{"compound": "CsTa₃O₆(SeO₃)₂", "space_group": "#164", "method": "BEEF-vdW", "lattice constant a [Å]": 5.611, "lattice constant c [Å]": 10.964, "measured": "a = 5.515, c = 10.571 Å (293 K, diffraction)"}